Simulation summary

[PBE+D3(BJ)] AlB₅N₆ (P6̄2m), biaxially strained by +4.5% in the (0001) plane: volume = 10.3 Å³/atom
[PBEsol] Cd₂ZnS₂Se (Imm2), uniaxial [010] strain of -3.6%: lowest optical phonon at the zone centre (negative if imaginary) = 50.23 cm⁻¹
[optB88-vdW] LuPbAsI₂ (P6̄m2): hole mass (harmonic mean over directions) = 0.913 m_e
[r2SCAN] AuCuGa₂O₄ (P6̄m2), at a pressure of 9 GPa: volume = 11.0 Å³/atom
[r2SCAN] HfTi2SiO8 (Pmmm), at 7.5 GPa: volume = 10.1 Å³/atom
[AM05] potassium zinc fluoride fluoroperovskite, -2.4% strain along the [001] axis, no transverse cell relaxation: mean electronic relative permittivity = 2.369, long-wavelength refractive index (mean over directions) = 1.539, birefringence (extraordinary less ordinary index) = -0.002 [experiment: unstrained KZnF3 (Pm-3m): electronic permittivity 2.17 (single crystal, infrared reflectivity at room temperature), refractive index 1.53 (at 589 nm)]
[r2SCAN+D3(BJ)] GaAlNP (Cm), -3% biaxial strain in the (010) plane: theoretical smallest direct gap = 0.887 eV
[PET-MAD-S 1.6 (machine-learned potential)] GaBNAs (R3m): shear modulus (Hill average) = 98.83 GPa, Young's modulus (Hill average) = 240.7 GPa, elastic constant C11 = 303.6 GPa, elastic constant C12 = 63.77 GPa, elastic constant C13 = 50.81 GPa, elastic constant C33 = 340.9 GPa